Simulation summary

[rev-vdW-DF2] HfSnTe4 (space group P-3m1), at 4 GPa: volume = 28.1 Å³ per atom
[PBEsol] Pd5AuAgIn5 (space group Cm), +0.5% biaxial strain in the (100) plane: volume = 20.1 Å³ per atom
[EAM (force field)] Au3Cu (space group Pmmn), +0.8% biaxial strain in the (001) plane: volume = 15.3 Å³ per atom; vs lab value: unstrained Au3Cu (Pm-3m): volume = 17.07 Å³/atom (diffraction)
[r2SCAN+rVV10] Ti5Rh4Al (space group P4/mmm): volume = 14.9 Å³ per atom
[HSE06] Sn5S2Se2Te (space group R3m): volume = 27.4 Å³ per atom
[PBEsol] Ru3Co2Rh3 (space group Pmm2), at 7.5 GPa: volume = 12.4 Å³ per atom
[optB86b-vdW] Pb3SnS2Se2 (space group Pmm2): volume = 27.2 Å³ per atom
[PBEsol] SrGaSiH (space group P3m1): volume = 18.3 Å³ per atom; vs lab value: volume = 19.00 Å³/atom (diffraction)
[SG4] BaTa4C6 (space group P4/mmm), +2% uniaxial strain along [110]: volume = 14.8 Å³ per atom
[PBEsol] Ti3Nb3Au2 (space group R32): volume = 16.6 Å³ per atom
[SevenNet-0 (machine-learned potential)] Cr3NbHf2N6 (space group P3m1), at 7.5 GPa: volume = 9.9 Å³ per atom
[optPBE-vdW] Sc5Co4Sn (space group P4/mmm): volume = 16.8 Å³ per atom
[PET-OMAD-S+D3(BJ) (machine-learned potential)] aluminium selenide (Al2Se3) (space group Pna21): volume = 20.6 Å³ per atom; vs lab value: Al2Se3 (Cc): volume = 24.63 Å³/atom (diffraction)
[PBEsol] Zr3TiO8 (space group P-43m), at 7.5 GPa: volume = 10.4 Å³ per atom
[MACE-MPA-0 (machine-learned potential)] fcc elemental iron (space group Fm-3m), -1.5% uniaxial strain along [110]: volume = 10.2 Å³ per atom; vs lab value: unstrained Fe (Fm-3m): volume = 11.58 Å³/atom (diffraction)
[SevenNet-0 (machine-learned potential)] TlAlF6 (space group R-3): volume = 13.7 Å³ per atom